1. trigonal Sr3SiS (space group No. 156), at p = 2 GPa: PET-MAD-S 1.6 (machine-learned potential) V/N 30.8 Å³/atom
2. Ag2TaNbO6 (space group R-3): DFT (LDA) V/N 11.6 Å³/atom
3. PbAl2HfO6 (space group P4/mmm), at 2 GPa: RPBE V/N 10.5 Å³/atom
4. L11 CoPt (space group No. 166), ferromagnetic: r²SCAN+rVV10 V/N 13.2 Å³/atom [experiment: CoPt (P4/mmm): volume 13.34 Å³/atom (diffraction)]
5. LaBO3 (space group Pnma), at 3 GPa: LDA+U V/N 11.5 Å³/atom [experiment: LaBO3 (Pnma) at ambient pressure: volume 12.39 Å³/atom (296 K, diffraction)]
6. monoclinic SrEu3Ge6Si2 (space group No. 5): PBE+U V/N 25.2 Å³/atom
7. orthorhombic Ag5F3I2 (space group No. 71): PBE+D3(BJ) V/N 19.3 Å³/atom
8. rhombohedral Zr4C3N (space group No. 166): DFT-PBE V/N 13.0 Å³/atom
9. monoclinic ordered W0.5Mo0.5O3 (space group No. 11): MACE-MPA-0 (machine-learned potential) V/N 14.6 Å³/atom
10. monoclinic KLiMn3Se6 (space group No. 5), at p = 12 GPa: DFT-PBEsol V/N 16.7 Å³/atom
11. GeSiO4 (space group Cmmm), -2% biaxial strain in the (001) plane: rigid-ion Morse (force field) V/N 8.7 Å³/atom
12. orthorhombic ordered PbS0.75Se0.25 (space group No. 74): DFT-PBEsol V/N 26.3 Å³/atom
13. calcite calcium carbonate (space group No. 167), (0001) in-plane biaxial strain of -0.8%: r²SCAN+D4 V/N 12.2 Å³/atom [experiment: unstrained CaCO3 (R-3c): volume 12.23 Å³/atom (298 K, diffraction)]
14. monoclinic In2Ga5As2Sb5 (space group No. 8), (100) in-plane biaxial strain of -0.5%: DFT-PBEsol V/N 28.2 Å³/atom
15. tetragonal zirconia, at p = 1.5 GPa: rigid-ion Morse (force field) (remark: doubtful) V/N 11.0 Å³/atom [experiment: ZrO2 (P42/nmc) at ambient pressure: volume 11.16 Å³/atom (diffraction)]
16. trigonal Ta2Nb2Se5Te3 (space group No. 156): PBE+D3(BJ) V/N 22.8 Å³/atom